First-principles data

Q: What does DFT (r2SCAN) give for Co2FeSi (Fm-3m) (-1.5% uniaxial strain along [111])?
A: The net magnetization is 1.50 μB/atom.
Experiment gives unstrained Co2FeSi (L2_1 Heusler, Fm-3m) a saturation moment per atom of 1.492 μB (5 K, SQUID magnetometry).

Task: estimate the BEEF-vdW result for BaBiO₃ (barium bismuthate) (P-1, no. 2) (remark: doubtful: the gap is so narrow that the bands may be crossed or inverted).
Answer: calculated direct gap E_g,dir 0.930 eV

Q: What does TM give for LiSbO₂ (P2₁/m, no. 11) (remark: doubtful: it includes the strain energy of another functional's geometry)?
A: The E_form is -1.69 eV per atom.

Q: What does DFT (r2SCAN) give for CrRhPtPd (P4mm) (+1.5% biaxial strain in the (100) plane)?
A: The cell volume per atom is 14.6 Å³/atom.

Task: estimate the DFT (r2SCAN) result for InVO₄ (indium vanadate) (Cmcm, no. 63).
Answer: Θ_D (elastic) 431.8 K

Q: What does GAM give for Zr2Ta5 (I4/mmm)?
A: The density of electronic states g(E) within roughly 0.2 eV on either side of the Fermi level is 1.435 states/eV per atom.

Task: estimate the DFT (PBEsol) result for Co₃Rh₂ (Fmmm, no. 69) (at 2.5 GPa).
Answer: unit-cell edge length a 2.644 angstrom, lattice constant b 4.323 angstrom, length of lattice vector c 21.00 angstrom, density 10.59 g/cm3, average nearest-neighbor distance 2.420 angstrom and d_min(Co–first shell) 2.360 angstrom

Q: What does AM05 give for Sn₃SeTe₂ (P-3m1, no. 164) (remark: without LO-TO splitting)?
A: The highest phonon wavenumber at q = 0 (without LO–TO splitting) is 144 cm-1.

Task: estimate the PET-MAD-S 1.6 (machine-learned potential) result for ZnBa₂SeO₆ (R-3m, no. 166) (remark: without LO-TO splitting).
Answer: highest phonon wavenumber at q = 0 (without LO–TO splitting) 675 cm-1

Q: What does GAM give for HgCd₂O₃ (Imm2, no. 44) (remark: without LO-TO splitting)?
A: The highest phonon wavenumber at q = 0 (without LO–TO splitting) is 414 cm-1.

Task: estimate the DFT-LDA result for PbSi₉C₂ (P3m1, no. 156) (remark: doubtful: it includes the strain energy of another functional's geometry).
Answer: E_form 0.74 eV per atom

Q: What does PET-MAD-S 1.6 (machine-learned potential) give for NbAl₂B₄ (Immm, no. 71)?
A: The K_0 is 202 GPa.

Task: estimate the evGW0@r2SCAN result for RuTaLiSi (F-43m, no. 216).
Answer: calculated direct gap E_g,dir 2.094 eV

Task: estimate the hybrid DFT (HSE06) result for Bi₂Se₃ (bismuth selenide) (P31c, no. 159) (+2% biaxial strain in the (10-10) plane, other dimensions held).
Answer: calculated E_gap 1.55 eV
When unstrained Bi2Se3 (rhombohedral alpha, R-3m) is measured, the band gap is 0.35 eV.

Task: estimate the r2SCAN+D3(BJ) result for Pt₃Hf₂SSe₉ (Cm, no. 8).
Answer: direction-averaged hole mass m_h (harmonic mean) 0.856 m_e

Task: estimate the MACE-MPA-0 (machine-learned potential) result for AuTi₄AsN₂ (P-6m2, no. 187).
Answer: lowest optical phonon frequency at Γ (imaginary shown as negative) 63.91 cm-1

Q: What does PET-OMat-S (machine-learned potential) give for V3Co (Pm-3n) (+1% uniaxial strain along [110])?
A: The cell volume per atom is 12.6 Å³/atom.

Q: What does SevenNet-0 (machine-learned potential) give for Zr2PdSi2 (P4/mbm)?
A: The cell volume per atom is 17.1 Å³/atom.

Task: estimate the hybrid DFT (HSE06) result for CaO₂ (calcium peroxide) (I4/mmm, no. 139) (at 12 GPa).
Answer: calculated direct gap E_g,dir 4.776 eV

Q: What does optB88-vdW give for BiHg₄Ca₂Ba₂Sb₃ (Cm, no. 8)?
A: The density of electronic states g(E) within roughly 0.4 eV on either side of the Fermi level is 0.323 states/eV per atom.

Task: estimate the BEEF-vdW result for Cu₂Mn (Pnma, no. 62) (on the lattice of MnPt2).
Answer: net magnetization 0.00 μB/atom

Task: estimate the DFT (r2SCAN) result for Al₅Rh₂Ti (Cm, no. 8) (-0.8% uniaxial strain along [001]).
Answer: cell volume per atom 14.8 Å³/atom

Task: estimate the SevenNet-0+D3(BJ) (machine-learned potential) result for C₂₈Cl₁₄O₆ (P2₁/c, no. 14) (remark: without LO-TO splitting).
Answer: highest phonon wavenumber at q = 0 (without LO–TO splitting) 1792 cm-1

Task: estimate the hybrid DFT (HSE06) result for Pb₃GeS₂Se₂ (Cmmm, no. 65).
Answer: calculated direct gap E_g,dir 0.496 eV and median of the energy distribution of optical transitions 2.955 eV

Task: estimate the SOGGA11 result for Zr₃TiC₂Sn₂ (P3m1, no. 156).
Answer: E_form -1.02 eV per atom

Q: What does DFT (PBEsol) give for CuCa₈ (Fm-3m, no. 225)?
A: The E_form is 0.01 eV per atom.

Task: estimate the PET-OMAD-S (machine-learned potential) result for Sn₂In₆Ag₂AuCu₅ (Fmm2, no. 42) (-1.2% biaxial strain in the (010) plane).
Answer: E_strained − E_unstrained 1.173 meV atom⁻¹ and mean in-plane stress σ_∥ (positive = tensile) -0.898 GPa

Task: estimate the AM05 result for Sr4Zn (I4/mmm) (remark: doubtful: it includes the strain energy of another functional's geometry).
Answer: E_form -0.04 eV per atom

Q: What does hybrid DFT (HSE06) give for half-Heusler TiNiGe (F-43m) (+0.8% uniaxial strain along [111])?
A: The calculated direct gap E_g,dir is 1.802 eV, the direction-averaged hole mass m_h (harmonic mean) is 0.723 m_e, the E_strained − E_unstrained is 0.767 meV atom⁻¹ and the longitudinal stress in uniaxial tension (+) or compression (−) is 2.082 GPa.

Task: estimate the GLLB-SC result for KTaO₃ (potassium tantalate) (Pnma, no. 62) (at 3 GPa).
Answer: calculated direct gap E_g,dir 4.430 eV
Measurements on KTaO3 (Pm-3m) at ambient pressure find a smallest direct gap of 4.35 eV (single crystal, spectroscopic ellipsometry).

Q: What does DFT (r2SCAN) give for V2Ti2O7 (Fd-3m) (on the lattice of Al2Ti2O7) (remark: doubtful: two programs disagree under PBEsol)?
A: The maximum spin magnetic moment on a single atom is 1.923 μ_B.

Task: estimate the MACE-MPA-0 (machine-learned potential) result for Ga₁₀PtLa₂ (I4/mmm, no. 139).
Answer: E_form -0.58 eV per atom